Simulation summary

epsilon-iron monosilicide
functional: LAK
remark: doubtful: it includes the strain energy of another functional's geometry
enthalpy of formation: 0.04 eV atom⁻¹
lab value: formation enthalpy = -18.8 kcal/mol, or -0.408 eV/atom (293 K, aluminium solution calorimetry)

AlGa<sub>2</sub>PAs<sub>2</sub> (Imm2)
functional: DFT-r2SCAN
remark: doubtful: it includes the strain energy of another functional's geometry
enthalpy of formation: -0.54 eV atom⁻¹

BiSb<sub>3</sub>Te<sub>5</sub>Se, two-dimensional crystal
functional: PET-OMAD-S (machine-learned potential)
enthalpy of formation: -0.14 eV atom⁻¹

ZnSiAsBi (R3m)
functional: DFT-PBEsol
enthalpy of formation: 0.05 eV atom⁻¹

hexagonal trisodium phosphide
functional: MACE-MPA-0 (machine-learned potential)
enthalpy of formation: -0.35 eV atom⁻¹
lab value: formation enthalpy = -32 kcal/mol (Na3As type)

Mn<sub>2</sub>SrBaO<sub>6</sub> (P-6m2)
functional: DFT-PBEsol
remark: not the ground state
enthalpy of formation: -2.33 eV atom⁻¹

CdMgGe<sub>2</sub>P<sub>4</sub> (I-4)
functional: DFT-PBE
remark: doubtful: it includes the strain energy of another functional's geometry
enthalpy of formation: -0.23 eV atom⁻¹

AgCaAs (P-62m)
functional: DFT (LDA)
enthalpy of formation: -0.87 eV atom⁻¹

Bi<sub>2</sub>Sb<sub>2</sub>Se<sub>3</sub>Te<sub>3</sub> (C2/m), two-dimensional crystal, number of layers: 1
functional: MACE-MPA-0+D3(BJ) (machine-learned potential)
enthalpy of formation: -0.20 eV atom⁻¹

Al<sub>2</sub>CaSi<sub>2</sub> (P-3m1)
functional: PBE+D4
remark: doubtful: it includes the strain energy of another functional's geometry
enthalpy of formation: -0.29 eV atom⁻¹

pyrochlore lanthanum zirconium oxide
functional: PW91
remark: doubtful: it includes the strain energy of another functional's geometry
enthalpy of formation: -3.62 eV atom⁻¹
lab value: formation enthalpy = -4102 kJ/mol (powder, 298 K, high-temperature oxide melt drop solution calorimetry)

HfZn<sub>2</sub>GeO<sub>6</sub> (R3)
functional: DFT-PBE
remark: doubtful: it includes the strain energy of another functional's geometry
enthalpy of formation: -2.01 eV atom⁻¹